| crystal | symmetry | case | theory | remark | result | measured |
|---|---|---|---|---|---|---|
| C2H7ClN4O5 | P21/c | at 4 GPa | DD-RSH-CAM | - | theoretical Eg 9.0 eV | - |
| CsMnVF6 | P-31c | - | PBEsol+DMFT | - | theoretical Eg 2.2 eV | - |
| MgNi2Al | P4/mmm | - | HSE06 hybrid DFT | without LO-TO splitting | ω_max(Γ) 319 1/cm | - |
| CuAg5 | Cmmm | - | SG4 | - | mean density of states in a window of roughly ±0.2 eV centred on EF 0.293 states/eV per atom | - |
| Ta2RuGe2 | P4/mbm | - | r²SCAN+SOC | - | heat of formation -0.2 eV atom⁻¹ | - |
| CoPd | Pmma | -1.5% biaxial strain in the (001) plane | DFT-LDA | - | net magnetization 1.1 μB per atom | unstrained CoPd (alloy, Fm-3m): saturation moment per atom 1.165 μB (magnetic induction) |
| VMo5Ge2 | P-4m2 | - | DFT-LDA | - | mean density of states in a window of roughly ±0.2 eV centred on EF 0.517 states/eV per atom | - |
| PF4 | P1 | - | HSE06+BSE | - | Eb (lowest direct exciton) 2.897 eV; energy of the lowest optically active exciton 4.821 eV; real part of the complex refractive index at 589 nm with excitonic effects 1.486 | - |
| L12 Fe3Ga | Pm-3m | spins parallel | r2SCAN meta-GGA | - | mean density of states in a window of roughly ±0.2 eV centred on EF 0.407 states/eV per atom; average band velocity magnitude at EF 3.325 10⁵ m/s; spin polarisation in the vicinity of the Fermi level -42.39 %; largest on-site spin moment 2.595 μB | Fe3Ga (Fm-3m): ordered moment 2.18 μB (for Fe, 298 K, site D) |
| VMo2TaO8 | P3m1 | - | rev-vdW-DF2 | - | mean density of states in a window of roughly ±0.4 eV centred on EF 0.270 states/eV per atom; spin polarisation in the vicinity of the Fermi level -21.59 %; largest on-site spin moment 0.499 μB | - |
| W2Nb2CN | P3m1 | - | r2SCAN meta-GGA | - | theoretical Eg 0.0 eV | - |
| SnGe8C | R3m | - | DFT (PBEsol) | - | average volume per atom 22 A^3/atom | - |
| MgCuGaTe3 | Cm | - | PET-OMat-S+D3(BJ) (machine-learned potential) | without LO-TO splitting | ω_max(Γ) 273 1/cm | - |
| Ta3GaC2 | P63/mmc | - | PET-OMAD-S (machine-learned potential) | without LO-TO splitting | ω_max(Γ) 654 1/cm | - |
| PuIn2 | Cmmm | +1.5% biaxial strain in the (100) plane | r2SCAN meta-GGA | not the ground state; doubtful: it relaxed to a cell whose proportions differ from the given one's by over 8% | mean density of states in a window of roughly ±0.4 eV centred on EF 1.337 states/eV per atom; largest on-site spin moment 5.340 μB; energy relative to the unstrained structure 0.276 meV per atom; ⟨σ∥⟩ (tension positive) 1.336 GPa | - |
| AgInTeS | I212121 | +1% uniaxial strain along [100] | DFT (PBEsol) | - | energy relative to the unstrained structure 0.192 meV per atom; uniaxial stress (tension positive) 0.231 GPa | - |